DFT results

Crystal & Symmetry & System & observed & Theory & Remark & V/N [Å3/atom] \\
\hline
anti-K2NiF4-type Ca4As2O & - & - & - & PET-MAD-S 1.6 (machine-learned potential) & - & 22.6 \\
Au3BiTe4 & I4/mmm & - & - & r2SCAN meta-GGA & - & 26.3 \\
Mg2HfBiO6 & R3 & - & - & SevenNet-0 (machine-learned potential) & - & 12.4 \\
C4H20Cl6Ir2O6 & P-1 & +1.6% biaxial strain in the (001) plane & - & r2SCAN+D3(BJ) & - & 11.1 \\
SrCu2O2 & I4_1/amd & - & - & HSE06 hybrid DFT & - & 14.9 \\
B7N5P2 & R3m & - & - & r2SCAN meta-GGA & - & 7.4 \\
Sn2NiF6 & P-3 & FM state & - & r2SCAN+rVV10 & - & 13.8 \\
TaP & Fm-3m & - & - & PET-OMAD-S (machine-learned potential) & - & 15.8 \\
SrMg3SiN4 & Cm & - & SrMg3SiN4 (I41/a): volume 12.40 Å³/atom (293 K, diffraction) & MS-PBEl & - & 12.8 \\
CaInSeS & R3m & - & - & GGA-PBEsol & - & 23.9 \\
ZrSiSe4 & I4_1/a & - & - & HSE06 hybrid DFT & - & 21.9 \\
chalcopyrite MgSiAs2 & - & biaxially strained by -4.5% in the (100) plane & - & SevenNet-0 (machine-learned potential) & - & 23.2 \\
C14H22CuN4 & P-1 & under 0.5 GPa & C14H22CuN4 (P-1) at ambient pressure: volume 8.91 Å³/atom (173 K, diffraction) & HSE06+D3(BJ) & doubtful: the cell isn't fully relaxed & 8.0 \\
AuCuBr6 & P-3 & - & - & GGA-PBEsol & - & 26.1 \\
La4PtO8 & Cmmm & - & - & GGA-PBEsol & - & 14.1 \\
Ca3Ag2Sn & P4/mmm & - & - & PET-OMat-S (machine-learned potential) & - & 26.5 \\